Computed values

According to GGA-PBEsol, K2ClBr [C2/m] (+6.75% shear strain between [100] and [010]) has a harmonic average of the effective mass of holes over crystal directions of 1.521 m0, a strain energy per atom of 7.097 meV/atom and a shear stress of 1.033 GPa.
At the r²SCAN level, SrAl2TiO6 [I-42m] shows a harmonic average of the effective mass of holes over crystal directions of 1.048 m0.
According to GGA-PBEsol, Zr5S8Se2 [P-3m1] (remark: doubtful: the gap is so narrow that the bands may be inverted) has a harmonic average of the effective mass of holes over crystal directions of 0.294 m0.
At the GGA-PBEsol level, Al2InGaO6 [R3] (at 2 GPa) (remark: doubtful) shows a harmonic average of the effective mass of holes over crystal directions of 1.825 m0.
At the GGA-PBEsol level, CuGaW2O8 [C2/c] ((100) biaxial strain, ε = -1%) shows a harmonic average of the effective mass of holes over crystal directions of 1.927 m0, a strain energy per atom of 1.979 meV/atom and an avg. in-plane stress (+ = tension) of -2.690 GPa.
According to PBE+D3, CdCl2 [R-3m] (+3% biaxial strain in the (0001) plane, other dimensions held) (remark: doubtful) has a harmonic average of the effective mass of holes over crystal directions of 1.633 m0.
According to LAK, Cs2CdSeSO6 [R3m] (remark: doubtful) has a harmonic average of the effective mass of holes over crystal directions of 7.611 m0.
According to LAK, CuIn2AsS2 [I-4m2] (remark: doubtful: the gap is so narrow that the bands may be inverted) has a harmonic average of the effective mass of holes over crystal directions of 0.189 m0.
At the r²SCAN level, NaCdBO3 [C2/c] (at the lattice parameters of NaMgBO3) shows a harmonic average of the effective mass of holes over crystal directions of 1.358 m0.
According to GLLB-SC, Cs2AgAlF6 [Fm-3m] (remark: doubtful) has a harmonic average of the effective mass of holes over crystal directions of 6.122 m0.
According to GGA-PBEsol, SiO2 [Fddd] (+1% uniaxial deformation along [100], cell otherwise fixed) has a harmonic average of the effective mass of holes over crystal directions of 2.268 m0, a strain energy per atom of 0.628 meV/atom and a stress along the uniaxial loading direction (positive for tension) of 1.850 GPa.
At the GFN1-xTB (tight binding) level, WMo3S8 [P-6m2] (+1.5% uniaxial deformation along [11-20], cell otherwise fixed) (remark: doubtful: it relaxed to a cell whose proportions differ from the given one's by over 8%) shows a harmonic average of the effective mass of holes over crystal directions of 0.852 m0, a strain energy per atom of 1.930 meV/atom and a stress along the uniaxial loading direction (positive for tension) of 2.313 GPa.
At the GGA-PBE level, SnGe2Si2 [Cm] (remark: doubtful: the gap is so narrow that the bands may be inverted) shows a harmonic average of the effective mass of holes over crystal directions of 0.091 m0.
According to GGA-PBE, LaLuAl2O6 [I-42m] (+1.2% [001] uniaxial strain) has a harmonic average of the effective mass of holes over crystal directions of 0.982 m0, a strain energy per atom of 1.226 meV/atom and a stress along the uniaxial loading direction (positive for tension) of 3.210 GPa.
At the GLLB-SC level, P4S5 [P21/m] (remark: doubtful) shows a harmonic average of the effective mass of holes over crystal directions of 1.586 m0.
At the optB88-vdW level, PbGe4Se3Te2 [R3m] ((0001) biaxial strain, ε = +1.2%) shows a harmonic average of the effective mass of holes over crystal directions of 0.372 m0, a strain energy per atom of 1.829 meV/atom and an avg. in-plane stress (+ = tension) of 0.873 GPa.
At the DFT-LDA level, FePCl [Pmn21] (remark: doubtful) shows a harmonic average of the effective mass of holes over crystal directions of 3.181 m0.
According to AM05, Ge2ZrSnO6 [P4/mmm] (remark: doubtful) has a harmonic average of the effective mass of holes over crystal directions of 1.549 m0.
At the PBE+D3(BJ) level, Cd5PbS5Se [P3m1] (P = 0.5 GPa) shows a harmonic average of the effective mass of holes over crystal directions of 0.405 m0.
At the GGA-PBEsol level, In2GaAlO6 [R3] shows a harmonic average of the effective mass of holes over crystal directions of 1.932 m0.
At the GGA-PBEsol level, InSc2AlS6 [R3] shows a harmonic average of the effective mass of holes over crystal directions of 1.123 m0.
According to GGA-PBE, InGa2AlP4 [Pm] (+2% [001] uniaxial strain) has a harmonic average of the effective mass of holes over crystal directions of 0.258 m0, a strain energy per atom of 3.045 meV/atom and a stress along the uniaxial loading direction (positive for tension) of 2.294 GPa.
At the r²SCAN level, Na2LiAlH6 [Fm-3m] shows a harmonic average of the effective mass of holes over crystal directions of 0.637 m0.
According to r²SCAN+D3(BJ), YPaO4 [I41/amd] (+4.5% biaxial strain in the (001) plane, other dimensions held) has a harmonic average of the effective mass of holes over crystal directions of 1.132 m0, a strain energy per atom of 75.14 meV/atom and an avg. in-plane stress (+ = tension) of 19.03 GPa.
According to GGA-PBE, InGa2AlO6 [Cm] (at 9 GPa) (remark: doubtful) has a harmonic average of the effective mass of holes over crystal directions of 2.323 m0.
At the GGA-PBEsol level, MnSe [R-3m] shows a harmonic average of the effective mass of holes over crystal directions of 0.178 m0 and a maximum spin magnetic moment on a single atom of 4.059 μ_B.
At the GGA-PBEsol level, CdMnTe2 [Cm] ((001) biaxial strain, ε = +0.75%) (remark: doubtful) shows a harmonic average of the effective mass of holes over crystal directions of 0.369 m0.
At the GGA-PBEsol level, YSc2InN4 [P2/m] shows a harmonic average of the effective mass of holes over crystal directions of 0.396 m0, a VRH shear modulus G of 125.2 GPa, a Hill Young's modulus EH of 308.0 GPa, a Poisson's ratio from the Hill-averaged bulk and shear moduli of 0.230 and an isotropic aggregate VP of 7.785 km/s.
At the r²SCAN level, tetragonal CaCl2 shows a harmonic average of the effective mass of holes over crystal directions of 2.137 m0 and a melting temperature of 989.2 K. Measurements on it find a melting point of 1045 K (quoted from Patnaik).
At the GGA-PBE level, Ge3Si3N8 [Pm] shows a harmonic average of the effective mass of holes over crystal directions of 1.248 m0.
At the GGA-PBE level, InSc3O6 [Cm] (at the lattice parameters of InGa3O6) (remark: doubtful) shows a harmonic average of the effective mass of holes over crystal directions of 1.892 m0.
At the r²SCAN level, Mg2Cd3Hg3S8 [P222] (at the lattice parameters of Mg2Cd3Hg3Se8) shows a harmonic average of the effective mass of holes over crystal directions of 0.331 m0.